Calculated properties

At the DFT-PBE level, a neutral missing O atom (next to 4 Zn) in MgZn2O3 (#157) (36 atoms per supercell, pure elements as reference) (remark: doubtful: it includes the strain energy of another functional's geometry) shows a formation energy of 3.4 eV. According to DFT-r2SCAN, PdNiGeSi (P21) has a lattice parameter a of 4.563 Å, a lattice constant b of 4.379 Å, a lattice parameter c of 5.689 Å, a crystal density of 7.773 g/cm3, a mean nearest-neighbour distance of 2.375 Å and a conventional unit-cell parameter β of 92.54 °. At the PET-MAD-S 1.6 (machine-learned potential) level, hexagonal magnesium diboride shows a mean atomic volume of 9 Å³ per atom. Experimentally, it has a volume of 9.68 Å³/atom (diffraction). At the HSEsol level, a (010)-oriented ordered Ge0.5Si0.5O2 surface (#65) (9.3 Å thick) shows a calculated min. direct gap of 3.486 eV. At the r2SCAN+D3(BJ) level, NbMoReS6 (Cm) shows a hole eff. mass (directional harmonic avg.) of 0.838 mₑ. At the r2SCAN+D3(BJ)-ATM level, Sn2SiGeO8 (#1) (remark: doubtful) shows a hole eff. mass (directional harmonic avg.) of 5.877 mₑ. At the DFT-PBE level, a (100)-oriented α-zirconium monosilicide surface (14.0 Å thick) shows a mean nearest-neighbour distance of 2.589 Å, a film thickness t from the outermost nuclear positions of 12.43 Å and a min. internuclear distance of 2.445 Å. At the DFT-PBE level, SiGe (Imm2) shows a lattice parameter a of 3.965 Å, a lattice constant b of 6.860 Å and a lattice parameter c of 6.871 Å. At the DFT-PBE level, TiMoN (#119) shows an enthalpy of formation of -0.8 eV atom⁻¹. According to DFT-r2SCAN, H2CoO2 (#12) has a largest atomic spin magnetic moment of 2.583 μ_B. At the DFT-PBE level, a neutral Al-on-Ga antisite defect (site 1 of 3) in ordered Ga1.5Al0.5O3 (#8) (30-atom simulation cell) shows a mean outward displacement of first-shell atoms from the defect site of -0.063 Å and a max. displacement of host atoms of 0.083 Å. At the DFT-PBEsol level, vanadium on the Si site (site 3 of 3) in TaSiC2 (#156) (1/9 substitution) shows a substitution energy E_sub of 0.1 eV. At the r2SCAN+SOC level, rock-salt thorium monosulfide (remark: doubtful) shows a Fermi velocity averaged over the Fermi surface of 5.273 10⁵ m/s. At the LDA (VWN) level, a (0001)-oriented Cu2ZrP2 surface (#164) (18.3 Å thick) (remark: doubtful: it includes the strain energy of another functional's geometry) shows a surface energy per unit area of 0.9 J/m^2. At the DFT-r2SCAN level, HfSnGe4Si2O16 (Cm) shows an electron effective mass of 0.33 mₑ. According to DFT-PBEsol, ordered AuZn0.75Cd0.25 (#166) has a density of states within about 0.4 eV of the Fermi energy of 0.300 states/eV per atom and an excess enthalpy over a mechanical mixture of R-3m AuCd and R-3m AuZn of 23.83 meV per atom.